Calculated properties

Experiment gives CuInSe2 (chalcopyrite, I-42d) a density of 5.65 g/cm³. CuInSe2 in P3m1 was studied in PBEsol, where its lattice parameter a equals 4.060 Å, its unit-cell edge length c equals 6.715 Å, its density ρ equals 5.827 g cm⁻³, its mean nearest-neighbor separation equals 2.446 Å and its minimum interatomic distance equals 2.384 Å.
Within PBEsol, a F dopant on an O site (F$_{O}$) in Cu$_2$O (copper(I) oxide) in P4$_2$/nnm, #134 (doped at 1 in 8, biaxially strained by +0.8% in the (001) plane) is found to have a lattice parameter a of 4.283 Å, a unit-cell edge length c of 4.253 Å, a mean distance between the dopant and its 4 nearest neighbours of 1.995 Å and a change in average atomic volume of 2.679 %.
Within PBEsol, an As dopant on a Sb site (As$_{Sb}$) in trigonal cesium antimony chloride in P321, #150 (substitution level 1/4) is found to have a lattice parameter a of 7.473 Å, a unit-cell edge length c of 9.136 Å, a mean distance between the dopant and its 6 nearest neighbours of 2.505 Å and a change in average atomic volume of -2.280 %.
Within r2SCAN, CdZnS$_2$ in P3m1, #156 is found to have a lattice parameter a of 3.969 Å and a unit-cell edge length c of 6.583 Å.
ZrSn$_3$Se$_8$ in P-3m1, #164 was studied in r2SCAN+D3(BJ), where its lattice parameter a equals 7.648 Å, its unit-cell edge length c equals 6.211 Å, its density ρ equals 5.696 g cm⁻³, its mean nearest-neighbor separation equals 2.707 Å and its average distance between Se and its 3 nearest neighbours equals 2.715 Å.
Within PBEsol, SiGe in P3m1, #156 is found to have a lattice parameter a of 3.909 Å and a unit-cell edge length c of 25.66 Å.
Within rev-vdW-DF2, W$_3$MoS$_8$ in Pmm2, #25 is found to have a lattice parameter a of 3.169 Å, a b of 12.38 Å and a unit-cell edge length c of 5.491 Å.
Si4Ge3Sn in P3m1 was studied in PBEsol, where its lattice parameter a equals 3.992 Å and its unit-cell edge length c equals 13.16 Å.
Hf3ZrO8 in Amm2 was studied in PBEsol, where its lattice parameter a equals 3.572 Å, its b equals 7.142 Å and its unit-cell edge length c equals 10.34 Å.
Ga substituting for Co in Mo2Co2Ni in I4/mmm (1 in 10) was studied in PBEsol, where its lattice parameter a equals 2.597 Å, its unit-cell edge length c equals 18.44 Å, its mean distance between the dopant and its 12 nearest neighbours equals 2.598 Å and its change in average atomic volume equals 0.929 %.
Within PBEsol, a two-dimensional (2D) nanosheet of InSb$_3$Te$_6$ is found to have a lattice parameter a of 4.230 Å, a b of 7.267 Å and a thickness excluding van der Waals radii of 7.284 Å.
When CaCu2O3 (Pmmn) is measured, a = 9.946, b = 4.079, c = 3.46 Å (on the paper's own axes). CaCu$_2$O$_3$ in Pmmn, #59 was studied in PBE, where its lattice parameter a equals 4.145 Å, its b equals 10.13 Å and its unit-cell edge length c equals 3.670 Å.
Within PBEsol, a Cd dopant on a Ga site (Cd$_{Ga}$) in In$_2$AlGaAsSb$_3$ in Amm2, #38 (substitution level 1/4) is found to have a lattice parameter a of 4.387 Å, a b of 8.832 Å, a unit-cell edge length c of 12.54 Å, a mean distance between the dopant and its 4 nearest neighbours of 2.736 Å and a change in average atomic volume of 0.733 %.
In$_4$Ga$_2$P$_3$As$_3$ in Cm, #8 was studied in r2SCAN, where its lattice parameter a equals 18.05 Å, its b equals 4.135 Å and its unit-cell edge length c equals 8.296 Å.
Within r2SCAN, In$_2$Ga$_5$P$_7$ in Imm2, #44 is found to have a lattice parameter a of 3.940 Å, a b of 27.73 Å and a unit-cell edge length c of 5.566 Å.
Measurements on PdSe2 (distorted pyrite-type orthorhombic, Pbca) find a density of 6.77 g/cm³. PdSe2 in Pa-3 was studied in PBEsol, where its lattice parameter a equals 6.151 Å, its density ρ equals 7.546 g cm⁻³, its mean nearest-neighbor separation equals 2.491 Å and its minimum interatomic distance equals 2.451 Å.
A N dopant on a C site (N$_{C}$) (site 3 of 5) in PbSi$_4$C$_5$ in R3m, #160 (substitution level 1/15) was studied in PBE, where its lattice parameter a equals 3.195 Å, its unit-cell edge length c equals 40.47 Å, its avg. dopant–NN distance equals 1.717 Å and its change in average atomic volume equals -0.306 %.
Within PBEsol, Sb substituting for Ti in SrCaTi2O6 in I-42m (1 in 8) is found to have a lattice parameter a of 5.437 Å, a unit-cell edge length c of 7.854 Å, a mean distance between the dopant and its 6 nearest neighbours of 1.971 Å and a change in average atomic volume of 1.421 %.
A N dopant on a S site (N$_{S}$) in GeSSe in P3m1, #156 (substitution level 1/9) was studied in PBE+D3(BJ), where its lattice parameter a equals 3.436 Å, its unit-cell edge length c equals 5.998 Å, its mean distance between the dopant and its 3 nearest neighbours equals 1.963 Å and its change in average atomic volume equals -1.656 %.
Experimentally, FeB4 (Pnnm) has a = 4.579, b = 5.298, c = 2.999 Å (orthorhombic Pnnm, single crystal X-ray diffraction, on the paper's own axes). orthorhombic iron tetraboride was studied in r2SCAN, where its lattice parameter a equals 4.515 Å, its b equals 5.254 Å and its unit-cell edge length c equals 3.001 Å.
Hg4Te3Se in P-43m was studied in PBE, where its lattice parameter a equals 6.562 Å.
Within PBEsol, P substituting for O (site 1 of 4) in AlTaO4 in C2/m (1 in 24) is found to have a lattice parameter a of 12.18 Å, a b of 3.959 Å, a unit-cell edge length c of 6.404 Å, a mean distance between the dopant and its 3 nearest neighbours of 2.342 Å and a change in average atomic volume of 4.209 %.
A Sn dopant on a Ga site (Sn$_{Ga}$) (site 1 of 3) in InGa$_3$Se$_3$S in P3m1, #156 (substitution level 1/12) was studied in r2SCAN+D3(BJ), where its lattice parameter a equals 3.810 Å, its mean distance between the dopant and its 4 nearest neighbours equals 2.663 Å and its change in average atomic volume equals 2.200 %.
MoReNi4 in C2/m was studied in PBE, where its lattice parameter a equals 8.476 Å, its b equals 2.604 Å, its unit-cell edge length c equals 7.370 Å, its density ρ equals 11.72 g cm⁻³, its mean nearest-neighbor separation equals 2.537 Å and its lattice angle β of the conventional cell equals 115.8 °.
InAlN$_2$ in R-3m, #166 was studied in PBEsol, where its lattice parameter a equals 3.075 Å, its unit-cell edge length c equals 15.27 Å, its density ρ equals 6.767 g cm⁻³, its mean nearest-neighbor separation equals 2.139 Å and its minimum interatomic distance equals 2.090 Å.
Within rVV10, a vanadium dopant on a W site (site 2 of 2) in W$_3$MoSe$_8$ in Imm2, #44 (substitution level 1/6) is found to have a lattice parameter a of 3.361 Å, a b of 26.09 Å, a unit-cell edge length c of 5.822 Å, a mean distance between the dopant and its 6 nearest neighbours of 2.526 Å and a change in average atomic volume of -0.468 %.
Within PBEsol, a Ga dopant on a Si site (Ga$_{Si}$) (next to 4 C) in Si$_4$C$_3$Ge in Pm, #6 (substitution level 1/16) is found to have a lattice parameter a of 5.461 Å, a b of 3.181 Å, a unit-cell edge length c of 5.783 Å, a mean distance between the dopant and its 4 nearest neighbours of 2.108 Å and a change in average atomic volume of 0.888 %.
Within PBEsol, SrCaPBr in P4/mmm, #123 is found to have a lattice parameter a of 4.276 Å, a unit-cell edge length c of 5.962 Å, a density ρ of 3.634 g cm⁻³, a mean nearest-neighbor separation of 2.981 Å and an average distance between P and its 6 nearest neighbours of 3.010 Å.
Au2CuSn3 in P-3m1 was studied in PBE, where its lattice parameter a equals 4.340 Å and its unit-cell edge length c equals 16.39 Å.
A sheet of Al2TeSe was studied in PBE, where its lattice parameter a equals 3.949 Å, its mean nearest-neighbor separation equals 2.570 Å, its thickness excluding van der Waals radii equals 5.020 Å and its average distance between Al and its 4 nearest neighbours equals 2.586 Å.
Experimentally, LiTaO3 (R3c) has a = 5.154, c = 13.784 Å (rhombohedral R3c) and a density of 7.45 g/cm³ (trigonal, single crystal, 298 K). Within r2SCAN, ferroelectric lithium tantalate is found to have a lattice parameter a of 5.137 Å, a unit-cell edge length c of 13.80 Å, a density ρ of 7.452 g cm⁻³, a mean nearest-neighbor separation of 1.936 Å and a minimum interatomic distance of 1.911 Å.
Within PBE+D3(BJ), a Cd dopant on a Ga site (Cd$_{Ga}$) (next to 1 Ga and 3 Se) in Ga$_2$SeS in P-6m2, #187 (substitution level 1/16) is found to have a lattice parameter a of 3.727 Å, a unit-cell edge length c of 15.33 Å, a mean distance between the dopant and its 4 nearest neighbours of 2.574 Å and a change in average atomic volume of -0.274 %.